## barium titanium ruthenium oxide Ba₂TiRuO₆ [P4/mmm], +1% (100) biaxial strain
rSCAN results
electronic DOS in a window of about ±0.2 eV centered on the Fermi energy: 0.143 states/eV per atom
spin polarization near the Fermi level: -78.43 %

## chromium tantalum carbide CrTaC₂ [P4/mmm]
PBE results
formation energy from the elements: -0.22 eV atom⁻¹

## tin oxide SnO₂ [P4₂/mnm], lattice fixed to that of TiO₂
HSE06 results
theoretical energy gap: 4.50 eV
experimental value: unstrained SnO2 (rutile, P42/mnm): band gap = 3.8 eV (powder, UV-vis-NIR diffuse reflectance)

## Li2HfMoO6 [R3]
PET-OMAD-S (machine-learned potential) results
atomic volume: 10.5 Å³/atom

## TiNbO4 [P-4m2]
WC results
remark: doubtful: it includes the strain energy of another functional's geometry
formation energy from the elements: -2.75 eV atom⁻¹

## hafnium tin oxide Hf₃SnO₈ [Amm2], uniaxial strain ∥ [001]: -1.5%
PBE results
unit-cell edge length a: 3.579 Å
unit-cell parameter b: 7.246 Å
c: 10.46 Å
density ρ: 9.573 g/cm³
mean distance to the closest neighbouring atom: 2.054 Å
shortest Sn nearest-neighbour distance: 2.053 Å

## B1 TiC
r²SCAN results
atomic volume: 10.2 Å³/atom
experimental value: volume = 10.13 Å³/atom (diffraction)

## cadmium copper sulfide CdCuS₂ [R3m], lattice fixed to that of CdMnS₂
r²SCAN results
electronic DOS in a window of about ±0.2 eV centered on the Fermi energy: 0.717 states/eV per atom
average Fermi velocity: 3.085 10⁵ m/s

## MgZnSi2O6 [R3]
PBEsol results
elastic constant C33: 321.6 GPa
elastic constant C44: 64.61 GPa
VRH Poisson's ratio: 0.282
isotropic aggregate VP: 8.606 km/s
vt (polycrystal): 4.738 km/s
θD from elastic constants: 758.0 K

## GeSi3 [P3m1], at 1 GPa
GFN1-xTB (tight binding) results
theoretical energy gap: 0.38 eV

## WTiCN [P3̄m1], -1.5% (0001) biaxial strain
PBE results
N(EF): 0.678 states/eV per atom

## iridium molybdenum oxide IrMoO₅ [Amm2], -0.8% (001) biaxial strain
SevenNet-0 (machine-learned potential) results
atomic volume: 13.6 Å³/atom

## As₂Se₃, 2D sheet, uniaxially strained by -1.2% along a shortest lattice vector
LDA results
transverse in-plane strain ε_trans: 0.630 %

## indium aluminum oxide InAlO₃ [Imma]
CHGNet 0.3.0+D3(BJ) (machine-learned potential) results
atomic volume: 10.1 Å³/atom

## olivine-type LiNiPO₄
HSEsol results
remark: not the ground state
highest spin moment of any atom: 1.746 μ_B
experimental value: ordered moment = 2.2 μB (olivine, for Ni)

## HFeS₂ [Cmcm], at p = 3 GPa
PBEsol results
remark: doubtful
theoretical energy gap: 0.00 eV

## RbLiNb2O6 [R32]
PBE results
density ρ: 4.891 g/cm³
mean distance to the closest neighbouring atom: 2.126 Å
unit-cell edge length a: 5.618 Å
c: 13.95 Å
mean bond length between the Rb site and its 12 nearest neighbours: 2.831 Å

## Nb2O5 [P2/m]
MACE-MPA-0 (machine-learned potential) results
remark: doubtful
formation energy from the elements: -2.72 eV atom⁻¹
experimental value: formation enthalpy = -454 kcal/mol (high-temperature form, 298 K)

## potassium phosphide K₃P [P6₃/mmc]
r²SCAN results
formation energy from the elements: -0.34 eV atom⁻¹

## MoTeO₆ [Pmn2₁], -1% (010) biaxial strain
rev-vdW-DF2 results
unit-cell edge length a: 3.742 Å
unit-cell parameter b: 13.72 Å
c: 3.771 Å
density ρ: 5.482 g/cm³
mean distance to the closest neighbouring atom: 1.840 Å
shortest Te nearest-neighbour distance: 1.833 Å

## aluminum nitride AlN, -1.5% (0001) biaxial strain
HSE06@PBE results
theoretical energy gap: 5.72 eV
experimental value: unstrained AlN (wurtzite, P63mc): band gap = 6.28 eV (300 K)

## Ba4PdO6 [R-3c]
LAK results
theoretical energy gap: 1.65 eV

## TaNb₃AsP₃ [Pmm2]
PBEsol results
unit-cell edge length a: 3.334 Å
unit-cell parameter b: 3.359 Å
c: 11.37 Å
density ρ: 8.182 g/cm³
mean distance to the closest neighbouring atom: 2.526 Å
shortest Ta nearest-neighbour distance: 2.521 Å

## ScSbSTe₂ [R3m]
PBE+D3(BJ) results
atomic volume: 27.3 Å³/atom